rhombohedral Gd2Fe17: calculated and measured properties

Volume: calculated: r²SCAN 13.84 Å³/atom; GGA-PBE 13.53 Å³/atom | experiment: 13.77 Å³/atom (diffraction)
Net moment: calculated: r²SCAN 1.52 μB/atom; GGA-PBE 1.278 μB/atom | experiment: 1.21 μB (saturation moment per atom, Th2Zn17 type, 4.2 K)
Density: calculated: r²SCAN 7.98 g/cm³; GGA-PBE 8.17 g/cm³ | experiment: 8.023 g/cm³ (Th2Zn17 type, X-ray density)
Formation energy: calculated: r²SCAN 0.002 eV/atom; GGA-PBE -0.001 eV/atom | experiment: -43.6 kJ/mol, or -0.0238 eV per atom (formation enthalpy, at 298 K, by solution calorimetry)